First-principles data

[DFT-PBEsol] strontium cadmium copper oxide SrCdCu₄O₆ (Pmm2, no. 25): density of states N(E) averaged over approximately EF ± 0.4 eV = 0.295 states/eV per atom
[HISS] Rb2CaMgF6 (Fm-3m), at 4.5 GPa: calculated Eg = 10.82 eV
[DFT-r2SCAN] Y4Zr2C5N (Cm): calculated density = 5.675 g cm⁻³, mean nearest-neighbour (NN) spacing = 2.417 Å, cell parameter a = 18.30 Å, lattice parameter b = 3.459 Å, c lattice constant = 5.989 Å, conventional-cell β = 109.1 degrees
[PET-OMat-S (machine-learned potential)] Hg5SeTe4 (R3m): lowest optical phonon frequency at Γ (imaginary shown as negative) = 17.09 cm^-1
[PET-OMat-S (machine-learned potential)] Hf₂GeSb₃ (P-4m2, no. 115): V/N = 22.6 Å³ per atom
[r²SCAN+rVV10] Mg2Si (Fm-3m), +2.4% uniaxial strain along [001], other dimensions held: calculated Eg = 0.36 eV; vs measured: unstrained Mg2Si (antifluorite, Fm-3m): band gap 0.78 eV
[GFN1-xTB (tight binding)] PbGe₁₂Si₃ (P3m1, no. 156): elastic tensor component C33 = 120.2 GPa, elastic tensor component C44 = 23.83 GPa, νH = 0.314, polycrystalline longitudinal sound velocity = 4.615 km s⁻¹, speed of sound (shear waves, polycrystal) = 2.403 km s⁻¹, elastic-constant Debye temperature TD = 274.7 K
[DFT-PBEsol] PbZnSe2 (Cm), on the lattice of CdZnSe2: lowest optical phonon frequency at Γ (imaginary shown as negative) = 41.67 cm^-1
[DFT-PBEsol] strontium yttrium silicide SrYSi (P4/nmm, no. 129), at the lattice parameters of SrYGa: mean nearest-neighbour (NN) spacing = 3.031 Å, mean distance d_avg of the 5 nearest atoms from the Si site = 2.993 Å
[DFT-PBEsol] CsRbAuP (P21/m): me* = 0.37 mₑ
[DFT-HSE06] Hf3Sn (Pm-3m): V/N = 21.8 Å³ per atom
[DFT-r2SCAN] mercury cadmium sulfide Hg₃CdS₄ (P-43m, no. 215) (remark: doubtful): Tr(κL)/3 at room temperature = 0.693 W m-1 K-1, orientation-averaged phonon thermal conductivity at room temperature for isotopically pure material = 0.697 W m-1 K-1
[AM05] Pb3Sn2CdTe6 (C2/m) (remark: doubtful: it includes the strain energy of another functional's geometry): heat of formation = -0.32 eV/atom
[DFT-r2SCAN] KB₂BiO₆ (R-3, no. 148), at the lattice parameters of KB₂SbO₆: calculated direct band gap = 2.984 eV
[DFT-PBEsol] ScBiSe3 (P21/m) (remark: doubtful): average ε∞ = 12.10, direction-averaged n(0) = 3.478
[DFT-HSE06] barium iridium oxide Ba₃IrO₆ (C2/m, no. 12) (remark: not the ground state): calculated Eg = 1.66 eV
[DFT (LDA)] cadmium zinc telluride CdZn₂Te₃ (P3m1, no. 156) (remark: without LO-TO splitting): highest phonon wavenumber at q = 0 (without LO–TO splitting) = 196 cm^-1
[rev-vdW-DF2] Ag2InGaTe4 (I-4), at 8 GPa: lowest optical phonon frequency at Γ (imaginary shown as negative) = -36.24 cm^-1
[MS-PBEl] gallium aluminum nitride GaAl₂N₃ (P-3m1, no. 164), at a pressure of 8 GPa: V/N = 8.5 Å³ per atom
[DFT-HSE06] zinc silicide Zn₂Si (Fm-3m, no. 225): bulk modulus B = 76 GPa
[DFT-r2SCAN] tantalum (Ta) (Im-3m, no. 229), (111)-plane biaxial strain: -0.5%: basal-plane ρλ = 4.333 10⁻¹⁶ Ω m², ρλ along the c-axis = 4.295 10⁻¹⁶ Ω m², strain energy Es = 0.712 meV per atom, average in-plane normal stress (+ tensile, − compressive) = -1.421 GPa
[DFT (LDA)] ZrRu4Al3 (P4/mmm): calculated Eg = 0.00 eV
[DFT-PBEsol] germanium carbide (GeC) (P-6m2, no. 187) (remark: without LO-TO splitting): highest phonon wavenumber at q = 0 (without LO–TO splitting) = 921 cm^-1
[DFT-HSE06] NiAs-type MgTe (P63/mmc): calculated direct band gap = 2.699 eV; vs measured: MgTe (F-43m): band gap 3.5 eV (quoted in the Experimental column of Table 1)